DFT results

PET-OMAD-S (machine-learned potential) predicts that Ti2HfCN2 [Immm] (at 16 GPa) has an average volume per atom of 9.7 A^3/atom.
r2SCAN meta-GGA gives HfZrTiSe6 [P3m1] an average volume per atom of 21.5 A^3/atom.
vdW-DF-cx gives trigonal Se [P3221] (-1.2% biaxial strain in the (10-10) plane) an average volume per atom of 24.0 A^3/atom. When unstrained Se (P3221) is measured, the volume is 27.10 Å³/atom (diffraction).
PET-OMat-S (machine-learned potential) predicts that MnIn2O4 [Fd-3m] has an average volume per atom of 13.8 A^3/atom.
GGA-PBEsol predicts that InSnTe2 [P4/mmm] has an average volume per atom of 30.2 A^3/atom.
PET-OMAD-S (machine-learned potential) gives ordered In0.5Ga0.5As0.5Sb0.5 [Pmm2] an average volume per atom of 28.4 A^3/atom.
DFT-LDA predicts that GeSi5C6 [P31m] (-0.5% biaxial strain in the (10-10) plane) has an average volume per atom of 10.2 A^3/atom.
r2SCAN meta-GGA gives SnCu3O4 [P2/m] (at 1.5 GPa) an average volume per atom of 12.3 A^3/atom.
r2SCAN meta-GGA predicts that HfAg5Sn2 [Pmm2] has an average volume per atom of 19.5 A^3/atom.
PET-OMat-S (machine-learned potential) predicts that GdCoAgB2 [I-4m2] (at 4 GPa) has an average volume per atom of 12.7 A^3/atom.
GGA-PBE gives KNaBr3 [R-3c] an average volume per atom of 33.3 A^3/atom.
GGA-PBEsol gives NiZrF6 [Fm-3m] an average volume per atom of 15.8 A^3/atom.
PET-MAD-S 1.6 (machine-learned potential) gives delafossite AgTaN2 [R-3m] (+1% biaxial strain in the (11-20) plane) an average volume per atom of 13.7 A^3/atom.
GGA-PBEsol gives YSc2Al2N5 [R3m] an average volume per atom of 10.7 A^3/atom.
rev-vdW-DF2 predicts that Ge4SSe3 [Pm] (-1% uniaxial strain along [010]) has an average volume per atom of 22.9 A^3/atom.
GGA-PBE gives ordered Au2Ge0.5Si0.5Sb2 [Amm2] an average volume per atom of 24.6 A^3/atom.
SevenNet-l3i5+D3(BJ) (machine-learned potential) predicts that SrPbTi2O6 [Amm2] (-3% biaxial strain in the (001) plane) has an average volume per atom of 13.0 A^3/atom.
PBE+D3(BJ) gives ordered AlP0.5As0.5 [R3m] (+1.2% biaxial strain in the (0001) plane) an average volume per atom of 21.9 A^3/atom.
GGA-PBE predicts that Ag3Cu3Sb2 [Pmm2] has an average volume per atom of 18.2 A^3/atom.
GGA-PBEsol predicts that diamond cubic Si [Fd-3m] has an average volume per atom of 20.1 A^3/atom. As measured, Si (Fd-3m) has a volume of 20.02 Å³/atom (diffraction).
GFN1-xTB (tight binding) gives ordered In0.25Al0.75P0.25As0.75 [Pm] (-1.6% uniaxial strain along [001]) an average volume per atom of 22.4 A^3/atom.
DFT-LDA predicts that NiFe [Pmm2] has an average volume per atom of 10.4 A^3/atom. Measurements on NiFe (P4/mmm) find a volume of 11.49 Å³/atom (diffraction).
rev-vdW-DF2 gives CrNbS4 [P-6m2] (+1% biaxial strain in the (0001) plane) (remark: doubtful) an average volume per atom of 18.1 A^3/atom.
PET-OMAD-S (machine-learned potential) predicts that palladium monoselenide [P6_3/mmc] has an average volume per atom of 17.8 A^3/atom. Experiment gives PdSe (P42/mbc) a volume of 19.50 Å³/atom (153 K, diffraction).